{"compound": "(110)-oriented cubic MnFe surface", "space_group": "Pm3̄m, cubic", "system": "t_film = 5.9 Å", "method": "GGA-PBEsol", "mean density of states in a window of roughly ±0.2 eV centred on EF [states/eV per atom]": 1.542, "spin polarisation in the vicinity of the Fermi level [%]": 26.16, "highest spin magnetic moment among all atomic sites [μB]": 2.122}
{"compound": "orthorhombic SnO", "space_group": "Pmn2₁, orthorhombic", "system": "isolated sheet, 1-layer", "method": "rev-vdW-DF2", "calculated band-gap energy [eV]": 2.58, "measured": "SnO (P4/nmm): optical gap 4.2 eV (nanostructure, 1 layer, electron energy-loss onset)"}
{"compound": "(100)-oriented orthorhombic Li₂GeO₃ surface", "space_group": "Cmc2₁, orthorhombic", "system": "t_film = 14.5 Å", "method": "HSE06@PBE", "calculated minimum vertical band gap [eV]": 5.673, "measured": "bulk Li2GeO3 (Cmc21): optical gap 6.0 eV"}
{"compound": "thiospinel CuTi2S4", "space_group": "Fd-3m", "system": "Cl substituting for S, 6.25% Cl", "method": "GGA-PBE", "lattice parameter along the a axis [angstrom]": 10.04, "⟨d⟩ from the doped site to its 4 NNs [angstrom]": 2.594, "volumetric strain based on volume per atom [%]": 0.723}
{"compound": "orthorhombic Nb₃MoCo₂", "space_group": "Fmm2, orthorhombic", "method": "GGA-PBEsol", "lattice parameter along the a axis [angstrom]": 4.882, "lattice constant b [angstrom]": 8.529, "c-axis length [angstrom]": 8.461, "mass per unit volume [g/cm3]": 9.286, "average distance from each atom to its closest neighbor [angstrom]": 2.525, "shortest interatomic distance d_min [angstrom]": 2.441}
{"compound": "(101̄0)-oriented hexagonal TiN surface", "space_group": "P6₃/mmc, hexagonal", "system": "t_film = 7.6 Å", "method": "GGA-PBEsol", "electron work function [eV]": 3.28, "measured": "TiN (Fm-3m): work function 4.7 eV"}
{"compound": "(110)-oriented tetragonal ScInN₂ surface", "space_group": "P4/mmm, tetragonal", "system": "t_film = 4.6 Å", "method": "LDA", "VBM depth below vacuum [eV]": 4.06}
{"compound": "orthorhombic MgZn₄O₅", "space_group": "Imm2, orthorhombic", "method": "r²SCAN", "electron effective mass m* [m₀]": 0.23}
{"compound": "(100)-oriented orthorhombic PbGeSSe surface", "space_group": "Pmn2₁, orthorhombic", "system": "t_film = 8.0 Å", "method": "GGA-PBEsol", "electron affinity [eV]": 3.81}
{"compound": "Ga4TeSe3", "space_group": "P3m1", "method": "SevenNet-l3i5+D3(BJ) (machine-learned potential)", "bulk modulus B0 [GPa]": 29}
{"compound": "(110)-oriented zinc blende ZnS surface", "space_group": "F4̄3m, cubic", "system": "t_film = 13.3 Å", "method": "GGA-PBE", "remark": "doubtful: it includes the strain energy of another functional's geometry", "surface energy σ [J m⁻²]": 0.41}
{"compound": "trigonal In₂Ga₂SSe₃", "space_group": "P3m1, trigonal", "method": "r²SCAN+D3(BJ)", "remark": "doubtful: it includes the strain energy of another functional's geometry", "formation energy from the elements [eV atom⁻¹]": -0.67}
{"compound": "trigonal InGaBi₂", "space_group": "P3m1, trigonal", "method": "PET-OMAD-S (machine-learned potential)", "bulk modulus B0 [GPa]": 36}
{"compound": "monoclinic HfTiGeSi₃", "space_group": "C2, monoclinic", "system": "Sb dopant on a Ge site, 16.7% Sb substitution", "method": "rVV10", "mean density of states in a window of roughly ±0.4 eV centred on EF [states/eV per atom]": 0.332}
{"compound": "tetragonal Ba₂ZrTiO₆", "space_group": "P4mm, tetragonal", "system": "Hf dopant on a Ti site, substitution level 1/4", "method": "PET-OMat-S (machine-learned potential)", "ΔE_sub [eV]": -1.29}
{"compound": "TaNb3", "space_group": "Fm-3m", "method": "LDA", "mean density of states in a window of roughly ±0.2 eV centred on EF [states/eV per atom]": 1.421, "average band velocity magnitude at EF [10⁵ m/s]": 5.516}
{"compound": "zinc-blende CdS", "space_group": "F-43m", "system": "(110) surface, 10.3 Å film", "method": "r²SCAN", "VBM depth below vacuum [eV]": 6.21, "measured": "CdS (phase not stated): ionisation energy 6.7 eV (single crystal, (110) face, 1x1 surface)"}
{"compound": "rhombohedral AgTaO₃", "space_group": "R3̄c, rhombohedral", "system": "neutral Ta vacancy, 40-atom simulation cell, with respect to the elemental phases", "method": "PET-OMat-S (machine-learned potential)", "formation energy E_f [eV]": 12.84}
{"compound": "(100)-oriented tetragonal KAlF₄ surface", "space_group": "I4̄m2, tetragonal", "system": "t_film = 14.6 Å", "method": "GGA-PBE", "remark": "doubtful", "shortest interatomic distance d_min [angstrom]": 1.694}
{"compound": "paraguanajuatite (Bi₂Se₃)", "system": "isolated sheet, 1-layer", "method": "PBE+D3(BJ)", "formation energy from the elements [eV atom⁻¹]": -0.33}
{"compound": "α-MnTe", "system": "neutral N at an interstitial site, 36-atom cell, Mn-rich growth conditions", "method": "GGA-PBE", "formation energy E_f [eV]": 1.95}
{"compound": "orthorhombic Sr₂Ba₂IrRhO₈", "space_group": "Amm2, orthorhombic", "method": "GGA-PBEsol", "remark": "doubtful: the cell and its end members may not have kept one structure", "alloy formation enthalpy from the I4mm parent compounds SrBaRhO₄ and SrBaIrO₄ [meV atom⁻¹]": -6.528}
{"compound": "Y2RhZn", "space_group": "P4/mmm", "system": "neutral Rh-on-Zn antisite, 32-atom cell, from the pure elements", "method": "GGA-PBE", "formation energy E_f [eV]": -0.93}
{"compound": "CoNiSi4", "space_group": "R-3m", "method": "vdW-DF-C09", "remark": "doubtful: it includes the strain energy of another functional's geometry", "formation energy from the elements [eV atom⁻¹]": -0.47}